DFT results

[r2SCAN] Al2BSb3 (I-4m2, tetragonal): softest optical mode frequency at q = 0 (negative if unstable) = 61.92 cm-1
[optB86b-vdW] Th2BiN2 (I4/mmm), at 4 GPa: average volume per atom = 21.9 A^3/atom; vs measured: Th2BiN2 (I4/mmm) at ambient pressure: volume = 22.62 Å³/atom (diffraction)
[r2SCAN] CdIr4 (R-3m, rhombohedral), (0001) biaxial strain, ε = +1.5%: unit-cell edge length a = 2.806 Å, c = 33.89 Å, mass per unit volume = 19.00 g/cc, nearest-neighbor distance averaged over all atoms = 2.718 Å, shortest center-to-vertex distance in the Cd coordination polyhedron = 2.806 Å, longest Cd bond length in the first coordination shell = 2.895 Å
[PBE] O4Pb2Ru (I4/mmm, tetragonal): mass per unit volume = 9.611 g/cc, nearest-neighbor distance averaged over all atoms = 2.144 Å, unit-cell edge length a = 3.897 Å, c = 13.18 Å, ⟨d⟩ from the Pb site to its 9 NNs = 2.746 Å
[r2SCAN] Cd6Sb3As (R-3m): average volume per atom = 29.6 A^3/atom
[PBEsol] Al6C2ScTe2 (Pm, monoclinic): d_avg (Al site to first-shell neighbours) = 2.114 Å
[LDA] tin(II) bromide (SnBr2), freestanding sheet: softest optical mode frequency at q = 0 (negative if unstable) = 78.55 cm-1
[r2SCAN] Pt3Si4Ti (Pm, monoclinic): DOS near EF (about ±0.2 eV) = 0.493 states/eV per atom
[r2SCAN] Co4C2AsCl (P-6m2): average volume per atom = 10.8 A^3/atom
[r2SCAN] ZrSiO4 (F-43m): average volume per atom = 23.3 A^3/atom; vs measured: ZrSiO4 (I41/amd): volume = 10.94 Å³/atom (diffraction)
[PBE+SOC] A-lanthana: computed lowest direct band-gap energy E_dir = 3.938 eV; vs measured: La2O3 (C-form, Ia-3): optical gap = 5.6 eV (film, onset of strong absorption, UV absorption edge)
[r²SCAN+D3(BJ)] gray arsenic (remark: doubtful: it includes the strain energy of another functional's geometry): total energy with respect to the Cmce structure = -17.65 meV per atom
[r²SCAN+SOC] Nb3Se4 (P63/m), on the lattice of Nb3Te4: DOS near EF (about ±0.4 eV) = 0.604 states/eV per atom
[MACE-MPA-0+D3(BJ) (machine-learned potential)] ordered WS1.5Se0.5 (P3m1, trigonal), (0001) biaxial strain, ε = +2.4%: average volume per atom = 19.2 A^3/atom
[r2SCAN] ordered BaZr0.5Ti0.5O3 (P4/mmm, tetragonal), +1% axial strain in the [001] direction (remark: doubtful): reciprocal of the direction-averaged inverse hole effective mass = 1.322 m_e
[PET-OMAD-S (machine-learned potential)] Al6VY (Cmcm, orthorhombic), ordered Amm2 structure with 100% unlike-atom pairs: polycrystalline transverse sound velocity = 4.062 km/s, elastic-constant Debye temperature TD = 523.8 K